[r²SCAN+D3(BJ)] C₂₂H₃₂Se₄ (space group P-1): formation energy = -0.08 eV/atom
[HSE06] caesium hexafluorosilicate (space group Fm-3m): computed smallest direct gap = 9.354 eV
[LDA] CaNbB₄ (space group P6/mmm): density of states within about 0.2 eV of the Fermi level = 0.317 states/eV per atom
[r²SCANh] Ca₂MnSbO₆ (space group C2/m), sheared by +3.6% between the [001] and [010] axes (remark: not the ground state): net magnetic moment = 0.40 μB/atom
[rev-vdW-DF2] boron nitride (space group Fmm2), sheared by +1.5% between the [100] and [010] axes: hole mass (harmonic mean over directions) = 0.927 m_e, energy relative to the unstrained cell = 0.073 meV/atom, shear stress = 0.172 GPa
[MN15] β-Mn2V2O7 (space group C2/m), -2.4% biaxial strain in the (001) plane: volume = 12.4 Å³/atom; vs measured: unstrained Mn2V2O7 (C2/m): volume 12.85 Å³/atom (diffraction)
[r²SCAN+SOC] Nb₂MoIrO₈ (space group Imm2): largest spin moment on one atom = 0.807 μB, largest orbital moment on one atom, in size = 0.018 μB
[HSE06] Sr2OSe (space group P4/nmm): volume = 24.9 Å³/atom
[TM] Ti₃B₂O (space group C2/m): density of states within about 0.4 eV of the Fermi level = 0.288 states/eV per atom
[PET-OMAD-S (machine-learned potential)] ZnIn₃AsTe₄ (space group P1): volume = 31.7 Å³/atom
[r2SCAN] Ni3Al (space group Cmmm): density of states within about 0.2 eV of the Fermi level = 0.812 states/eV per atom, shear modulus (Hill average) = 72.01 GPa, Young's modulus (Hill average) = 193.0 GPa, energy relative to the Pm-3m structure = 87.62 meV/atom, Poisson's ratio (Hill average) = 0.340, longitudinal speed of sound in a polycrystal = 6.229 km/s; vs measured: Ni3Al (L1_2, Pm-3m): shear modulus 77.3 GPa; Ni3Al (cubic L12, Pm-3m): Young's modulus 203.1 GPa (ceramic, 300 K), Poisson's ratio 0.305 (ceramic, 300 K)
[WC] MoSbF₆ (space group R-3): net magnetic moment = 0.38 μB/atom